Compound & Symmetry & lab value & Theory & Formation energy [eV per atom] \\
\hline
ordered Sr0.5Ca0.5Si2 & I-4m2, #119 & - & r2SCAN & -0.4 \\
Sc2Zn & I4/mmm, #139 & - & vdW-DF3-opt2 & -0.2 \\
Ag2CdSiTeSe3 & Cm & - & r2SCAN & -0.4 \\
Bi4Se2S & R-3m, #166 & - & vdW-DF3-opt2 & -0.3 \\
Ca4Ti3O10 & Pbca & formation enthalpy -5664.7 kJ/mol (298 K) & HSE06 & -3.2 \\
KNd(SO4)2 & P-1, #2 & - & r2SCAN+rVV10 & -2.3 \\
ordered ZnSe0.5S0.5 & R3m, #160 & - & r2SCAN & -0.9 \\
La3Ga3Al & Imm2, #44 & - & r2SCAN+rVV10 & -0.7 \\
CuCoMn4S8 & F-43m, #216 & - & r2SCAN & -0.8 \\
Y3P2Se & C2/m & - & r2SCAN & -2.0 \\
CaGe3Se4 & R3m, #160 & - & HSEsol & -0.7 \\
Ac3Zn8 & Immm, #71 & - & r2SCAN & -0.3 \\
Ca2Pt3Sn5 & Cmc21, #36 & - & r2SCAN & -0.8 \\
Sc3InO2 & Pmmn, #59 & - & r2SCAN & -2.3 \\
tin ditelluride & P-3m1, #164 & - & HSE06+D3 & -0.2 \\
BaSc2F8 & C2/m, #12 & - & r2SCAN & -4.3 \\
Ca3Pd2Ga2 & Pbcm & - & PBEsol & -0.7 \\
Ti2WGa & Fm-3m, #225 & - & r2SCAN & -0.3 \\
LiAlSi & F-43m, #216 & - & r2SCAN & -0.3 \\
B2 ScIr & Pm-3m, #221 & formation enthalpy -180 kJ/mol (give or take 0.031, by direct synthesis calorimetry) & revTPSS & -1.0 \\
Hf3OsCu2 & P-3m1, #164 & - & r2SCAN & -0.4 \\
Pb2La4I3 & P-3m1, #164 & - & r2SCAN+rVV10 & -1.3 \\
K2Zn2O3 & P21/c, #14 & - & r2SCAN & -1.5 \\
Fe5Ni3 & Cmmm, #65 & - & r2SCAN & 0.0 \\